Calculated properties

Q: What does vdW-DF3-opt2 give for Cu2Mg [Fd-3m, cubic]?
A: The average volume per atom is 14.3 Å3/atom.
Measurements on it find a volume of 14.42 Å³/atom (diffraction).

Task: estimate the revPBE result for YAu2 [I4/mmm].
Answer: average volume per atom 21.7 Å3/atom